First-principles data

Al5Sb3Te3 in Pmm2
functional: r2SCAN+rVV10
highest phonon frequency ω_max: 367 cm^-1
maximum ωLO(Γ): 365 cm^-1
average phonon frequency: 187 cm^-1
Debye temperature θD from the average phonon frequency: 358 K
largest phonon band gap: 87 cm^-1
zero-point energy: 34.7 meV per atom

Nb4Co5Bi5 intermetallic in I-4
functional: r2SCAN
highest phonon frequency ω_max: 301 cm^-1
maximum ωLO(Γ): 301 cm^-1
average phonon frequency: 172 cm^-1
Debye temperature θD from the average phonon frequency: 331 K
largest phonon band gap: 19 cm^-1
zero-point energy: 32.1 meV per atom

mercury cadmium sulfide HgCd2S3 in Cmc2_1
functional: r2SCAN+rVV10
highest phonon frequency ω_max: 301 cm^-1
maximum ωLO(Γ): 301 cm^-1
average phonon frequency: 166 cm^-1
Debye temperature θD from the average phonon frequency: 318 K
largest phonon band gap: 78 cm^-1
zero-point energy: 30.9 meV per atom

Sr2Si2O5(OH)2·H2O in Fdd2
functional: r2SCAN
highest phonon frequency ω_max: 3215 cm^-1
maximum ωLO(Γ): 3215 cm^-1
average phonon frequency: 730 cm^-1
Debye temperature θD from the average phonon frequency: 1400 K
largest phonon band gap: 905 cm^-1
zero-point energy: 135.7 meV per atom

double perovskite strontium nickel molybdate in I4/m
functional: r2SCAN+U
highest phonon frequency ω_max: 819 cm^-1
average phonon frequency: 322 cm^-1
Debye temperature θD from the average phonon frequency: 617 K
largest phonon band gap: 103 cm^-1
zero-point energy: 59.9 meV per atom
specific heat at constant volume at 298 K: 0.467 J/(g K)

cadmium hydroxychloride in P6_3mc
functional: r2SCAN+rVV10
highest phonon frequency ω_max: 3719 cm^-1
average phonon frequency: 581 cm^-1
Debye temperature θD from the average phonon frequency: 1115 K
largest phonon band gap: 2907 cm^-1
zero-point energy: 108.1 meV per atom
specific heat at constant volume at 298 K: 0.450 J/(g K)

Co5Ga3 intermetallic in Cmmm
functional: r2SCAN
highest phonon frequency ω_max: 292 cm^-1
average phonon frequency: 196 cm^-1
Debye temperature θD from the average phonon frequency: 376 K
largest phonon band gap: 0 cm^-1
zero-point energy: 36.4 meV per atom
specific heat at constant volume at 298 K: 0.366 J/(g K)

MgBeSe2 in I-42d
functional: r2SCAN
highest phonon frequency ω_max: 513 cm^-1
maximum ωLO(Γ): 510 cm^-1
average phonon frequency: 249 cm^-1
Debye temperature θD from the average phonon frequency: 477 K
largest phonon band gap: 83 cm^-1
zero-point energy: 46.3 meV per atom

strontium ruthenium oxide Sr4Ru3O10 in Cmce
functional: r2SCAN
remark: may be too low, without LO-TO splitting
highest phonon frequency ω_max: 681 cm^-1

silver beryllium tin sulfide Ag2BeSnS4 in I-42m
functional: r2SCAN
highest phonon frequency ω_max: 557 cm^-1
maximum ωLO(Γ): 557 cm^-1
average phonon frequency: 217 cm^-1
Debye temperature θD from the average phonon frequency: 416 K
largest phonon band gap: 93 cm^-1
zero-point energy: 40.3 meV per atom

BaY2O4 in Cmcm
functional: r2SCAN
highest phonon frequency ω_max: 600 cm^-1
maximum ωLO(Γ): 600 cm^-1
average phonon frequency: 274 cm^-1
Debye temperature θD from the average phonon frequency: 525 K
largest phonon band gap: 0 cm^-1
zero-point energy: 50.9 meV per atom

magnesium gallium telluride MgGa2Te4 in R-3m
functional: r2SCAN+rVV10
remark: may be too low, without LO-TO splitting
highest phonon frequency ω_max: 271 cm^-1

quadruple perovskite LaMn7O12 in C2/m
functional: r2SCAN+U
remark: has imaginary modes; may be too low, without LO-TO splitting
highest phonon frequency ω_max: 581 cm^-1

silver zinc gallium oxide AgZn2GaO4 in I-42m
functional: r2SCAN
highest phonon frequency ω_max: 664 cm^-1
maximum ωLO(Γ): 664 cm^-1
average phonon frequency: 307 cm^-1
Debye temperature θD from the average phonon frequency: 590 K
largest phonon band gap: 72 cm^-1
zero-point energy: 57.2 meV per atom

NaFePO4 in Pnma
functional: r2SCAN+U
highest phonon frequency ω_max: 1145 cm^-1
maximum ωLO(Γ): 1145 cm^-1
average phonon frequency: 438 cm^-1
Debye temperature θD from the average phonon frequency: 839 K
largest phonon band gap: 299 cm^-1
zero-point energy: 81.4 meV per atom

Al2GeO5 in Cmcm
functional: r2SCAN
highest phonon frequency ω_max: 952 cm^-1
maximum ωLO(Γ): 952 cm^-1
average phonon frequency: 465 cm^-1
Debye temperature θD from the average phonon frequency: 893 K
largest phonon band gap: 0 cm^-1
zero-point energy: 86.5 meV per atom

SrCaAl2Si2N6 in P1
functional: r2SCAN
highest phonon frequency ω_max: 1043 cm^-1
maximum ωLO(Γ): 1043 cm^-1
average phonon frequency: 483 cm^-1
Debye temperature θD from the average phonon frequency: 926 K
largest phonon band gap: 34 cm^-1
zero-point energy: 89.7 meV per atom

strontium calcium magnesium selenide Sr2CaMgSe4 in P2/m
functional: r2SCAN+rVV10
highest phonon frequency ω_max: 272 cm^-1
maximum ωLO(Γ): 272 cm^-1
average phonon frequency: 137 cm^-1
Debye temperature θD from the average phonon frequency: 262 K
largest phonon band gap: 0 cm^-1
zero-point energy: 25.4 meV per atom

LaPdAs in P63/mmc
functional: r2SCAN
remark: may be too low, without LO-TO splitting
highest phonon frequency ω_max: 229 cm^-1

barium silver arsenide BaAgAs in P6_3/mmc
functional: r2SCAN+rVV10
highest phonon frequency ω_max: 194 cm^-1
maximum ωLO(Γ): 184 cm^-1
average phonon frequency: 104 cm^-1
Debye temperature θD from the average phonon frequency: 200 K
largest phonon band gap: 11 cm^-1
zero-point energy: 19.3 meV per atom

barium gallium tantalum oxide Ba2GaTaO6 in Fm-3m
functional: r2SCAN
highest phonon frequency ω_max: 789 cm^-1
average phonon frequency: 308 cm^-1
Debye temperature θD from the average phonon frequency: 592 K
largest phonon band gap: 99 cm^-1
zero-point energy: 57.4 meV per atom
specific heat at constant volume at 298 K: 0.326 J/(g K)

gadolinium yttrium vanadium oxide GdYV2O8 in I-4m2
functional: r2SCAN
highest phonon frequency ω_max: 962 cm^-1
maximum ωLO(Γ): 953 cm^-1
average phonon frequency: 384 cm^-1
Debye temperature θD from the average phonon frequency: 737 K
largest phonon band gap: 266 cm^-1
zero-point energy: 71.5 meV per atom

Ti3Ni4Bi2Sb2 in I-42m
functional: r2SCAN
highest phonon frequency ω_max: 290 cm^-1
maximum ωLO(Γ): 290 cm^-1
average phonon frequency: 184 cm^-1
Debye temperature θD from the average phonon frequency: 353 K
largest phonon band gap: 15 cm^-1
zero-point energy: 34.2 meV per atom

cadmium beryllium telluride Cd3BeTe4 in I-42m
functional: r2SCAN+rVV10
highest phonon frequency ω_max: 429 cm^-1
maximum ωLO(Γ): 429 cm^-1
average phonon frequency: 142 cm^-1
Debye temperature θD from the average phonon frequency: 272 K
largest phonon band gap: 235 cm^-1
zero-point energy: 26.3 meV per atom

ordered In0.5Al0.5P in I-42d
functional: r2SCAN
highest phonon frequency ω_max: 471 cm^-1
maximum ωLO(Γ): 471 cm^-1
average phonon frequency: 257 cm^-1
Debye temperature θD from the average phonon frequency: 493 K
largest phonon band gap: 33 cm^-1
zero-point energy: 47.8 meV per atom

SrIrIn2 intermetallic in Cmcm
functional: r2SCAN
highest phonon frequency ω_max: 171 cm^-1
average phonon frequency: 106 cm^-1
Debye temperature θD from the average phonon frequency: 204 K
largest phonon band gap: 0 cm^-1
zero-point energy: 19.8 meV per atom
specific heat at constant volume at 298 K: 0.191 J/(g K)

BaSnTeO6 in P312
functional: r2SCAN
highest phonon frequency ω_max: 695 cm^-1
maximum ωLO(Γ): 695 cm^-1
average phonon frequency: 364 cm^-1
Debye temperature θD from the average phonon frequency: 698 K
largest phonon band gap: 84 cm^-1
zero-point energy: 67.7 meV per atom

calcium carbide CaC6 in R-3m
functional: r2SCAN
highest phonon frequency ω_max: 1490 cm^-1
average phonon frequency: 747 cm^-1
Debye temperature θD from the average phonon frequency: 1433 K
largest phonon band gap: 0 cm^-1
zero-point energy: 138.9 meV per atom
specific heat at constant volume at 298 K: 0.734 J/(g K)
measured: Debye temperature 598 K (calorimetric, relaxation calorimetry)

nickel indium fluoride NiInF6 in P-1
functional: r2SCAN+U
highest phonon frequency ω_max: 656 cm^-1
maximum ωLO(Γ): 652 cm^-1
average phonon frequency: 294 cm^-1
Debye temperature θD from the average phonon frequency: 564 K
largest phonon band gap: 38 cm^-1
zero-point energy: 54.7 meV per atom

tungsten oxytetrabromide in I4
functional: r2SCAN+rVV10
highest phonon frequency ω_max: 953 cm^-1
maximum ωLO(Γ): 841 cm^-1
average phonon frequency: 188 cm^-1
Debye temperature θD from the average phonon frequency: 361 K
largest phonon band gap: 376 cm^-1
zero-point energy: 35.0 meV per atom

Ag4ZrF10 in I4/m
functional: r2SCAN
remark: has imaginary modes; may be too low, without LO-TO splitting
highest phonon frequency ω_max: 517 cm^-1

strontium silver scandium selenide SrAgScSe3 in P2_1/m
functional: r2SCAN
highest phonon frequency ω_max: 272 cm^-1
maximum ωLO(Γ): 270 cm^-1
average phonon frequency: 130 cm^-1
Debye temperature θD from the average phonon frequency: 249 K
largest phonon band gap: 0 cm^-1
zero-point energy: 24.1 meV per atom